rhombohedral MgGePBi [R3m, #160], under an applied pressure of 8 GPa by PBE -> cell length a 3.434 Å, cell length c 26.83 Å, volumetric mass density 6.127 g/cm³, average nearest-neighbor distance 2.502 Å, shortest Mg–neighbor distance in the first coordination shell 2.462 Å, maximum first-shell Mg–neighbour separation r_max 2.462 Å
trigonal BaCd₂P₂ [P3̄m1, #164], biaxially strained by +0.8% in the (0001) plane by PBE -> cell length a 4.487 Å, cell length c 7.561 Å, volumetric mass density 5.343 g/cm³, average nearest-neighbor distance 2.820 Å, shortest Ba–neighbor distance in the first coordination shell 3.274 Å, maximum first-shell Ba–neighbour separation r_max 3.274 Å; vs measured: unstrained BaCd2P2 (P-3m1): a = 4.402 Å (powder, Guinier X-ray diffraction)